Formula, Symmetry, System, Method, Remark, Result, expt.
YTi2Fe9 (0001) surface, "R-3m, #166", -, DFT-r2SCAN, -, adsorption energy of O by r2SCAN -1.90 eV; adsorption energy of N by r2SCAN -1.59 eV; adsorption energy of N less that of O by r2SCAN 0.305 eV, -
NaTa3O8, "Ibam, #72", -, DFT-HSE06, -, calculated least direct gap 4.44 eV; calculated band gap with spin-orbit coupling 4.24 eV, -
ordered Mg0.25Zn0.75Te, "P-43m, #215", -, DFT-HSE06, -, calculated least direct gap 2.37 eV, "Mg0.25Zn0.75Te (alloy, F-43m): band gap = 2.4 eV (UV-vis-NIR transmittance)"
KNb3O8, Cmcm, -, DFT-HSE06, -, calculated band gap 4.2 eV, "optical gap = 3.7 eV (at an unstated temperature, on a powder)"
Cs4Mg3Cl10, "Cmce, #64", -, DFT-HSE06, -, calculated least direct gap 6.59 eV, -
Pu5Ru2Pt, "I4/mcm, #140", -, DFT-r2SCAN, -, bulk modulus 88 GPa, -
La3NS3, "Pnma, #62", -, r²SCAN+D4, -, calculated band gap 1.6 eV, -
Chevrel-phase AgMo6S8 (10-11) surface, -, -, DFT-r2SCAN, "on (10−11), C next to Mo, H to Mo and S", barrier to splitting adsorbed CH4 in r2SCAN 1.42 eV; barrier to splitting gaseous CH4 in r2SCAN 1.167 eV; transition-state energy for splitting CH4 in r2SCAN 1.17 eV, -
Sr3Ga2O6, P1, -, DFT-r2SCAN, -, energy of formation -2.6 eV per atom, -
Zn2HfO4, C2/m, -, DFT-r2SCAN, -, "electronic permittivity 3.90; lowest optical vibration at Γ 84 cm⁻¹; highest vibration at Γ, with the longitudinal shift 737 cm⁻¹", -
Ga4Bi3As, "P-43m, #215", -, r²SCAN+rVV10, -, elongation of the equilibrium shape 1; flatness of the equilibrium shape 1; share of the equilibrium shape on its main form of face 93 %; mean surface energy of the equilibrium shape 0.544 J/m²; formation energy of a 5 nm particle 0.066 eV per atom; sphericity of the equilibrium shape 0.92, -
Mg3In2Se6, Cc, -, DFT-r2SCAN, -, energy of formation -1.1 eV per atom, -
Zn3TeS2, Cc, -, DFT-HSE06, -, calculated band gap 2.6 eV, -
AgIrS2, "R-3m, #166", "neutral sulfur-site vacancy (V_S), S-rich", DFT-r2SCAN, -, defect formation energy 2.5 eV, -
AgSbSe, "Pnma, #62", selenium self-interstitial (Se_i), "r²SCAN+rVV10, against HSE06's band edges", -, "defect's acceptor level, above the valence-band top 0.50 eV; defect's deepest level, from the nearer band edge 0.11 eV", -
GaOF, "P41212, #92", -, DFT-HSE06, -, calculated least direct gap 5.12 eV; calculated band gap with spin-orbit coupling 5.12 eV; density 5.07 g/cm³; energy above competing phases 9 meV/atom, -
NdNiAl4, "Cmcm, #63", "neutral nickel-site vacancy (V_Ni), Ni-rich", DFT-r2SCAN, -, defect formation energy 2.1 eV, -
BaAl5, "P6/mmm, #191", -, DFT-r2SCAN, -, shear modulus 35 GPa; Young's modulus 86 GPa, -
calcium ferrite-type CaAl2O4, "Pnma, #62", calcium antisite on the aluminum site (Ca_Al), "r²SCAN, against HSE06's band edges", -, "defect's acceptor level, above the valence-band top 1.38 eV; defect's deepest level, from the nearer band edge 1.38 eV", -
Ni2PtGa (111) surface, "P4/mmm, #123", -, "RPA, on RPBE's structures", -, adsorption energy of H in the RPA -0.54 eV, -
La2CrO6, "C2/c, #15", -, "HSE06 with spin-orbit coupling where it matters, over all directions", -, mean electron mass 4.48 electron masses, -
Rh2CdGe, "P4/mmm, #123", -, DFT-r2SCAN, -, energy of formation -0.4 eV per atom, -
Ga8Si7CO28, P1, -, DFT-r2SCAN, -, shear modulus 70 GPa; Young's modulus 179 GPa, -
Pt2Ga, Pmma, -, DFT-r2SCAN, -, net moment 0.0 μB per atom, -